Calculated properties

omega-phase Ti, -0.5% uniaxial strain parallel to [11-20]
functional: PET-OMAD-S (machine-learned potential)
volume: 16.4 Å³/atom
measured: unstrained Ti (P63/mmc): volume 17.66 Å³/atom (diffraction)

Ag4Cu3Al (Pmm2, #25)
functional: PBEsol
volume: 14.5 Å³/atom

HfGe2SnO8 (P-4m2, #115)
functional: MACE-MPA-0 (machine-learned potential)
volume: 10.9 Å³/atom

B-type Sc2O3 (C2/m), +3% uniaxial strain along [001]
functional: PBEsol
volume: 11.1 Å³/atom
measured: unstrained Sc2O3 (Ia-3): volume 11.80 Å³/atom (diffraction)